Computed values

compound, symmetry, theory, remark, bulk modulus [GPa], expt.
MgNi2Ga, P4/mmm, vdW-DF2, -, 93, -
Ti4CAs2N, #164, PET-OMAD-S (machine-learned potential), -, 175, -
MgS2O6, #146, rVV10, -, 19, -
Rb2Pb2S3, #12, HISS, -, 15, -
HfNb2O4, I41/amd, PET-OMat-S (machine-learned potential), doubtful: this method may have relaxed the cell to another structure than the given one, 186, -
ScVO4, #63, r²SCAN, -, 92, "ScVO4 (zircon, I41/amd): bulk modulus 178 GPa (300 K, high-pressure powder XRD)"
ScZrSi2Bi2, #99, HISS, -, 87, -
TiMo5Pt2, P-4m2, GGA-PBEsol, -, 267, -
Mg3Y2Hf, #123, r²SCAN, -, 52, -
ScZnIn2, #123, GGA-PBEsol, -, 76, -
La3As2S, #164, MACE-MPA-0 (machine-learned potential), -, 69, -
IrAgCu2, #123, DFT-LDA, -, 214, -
Zn4Pd2GaAl, P-6m2, SevenNet-l3i5 (machine-learned potential), -, 113, -
LuTaAs2, #194, GGA-PBEsol, -, 127, -
Ca3Ir2Au, P4/mmm, MACE-MPA-0 (machine-learned potential), -, 67, -
LuCoBN, #129, HSE, -, 222, -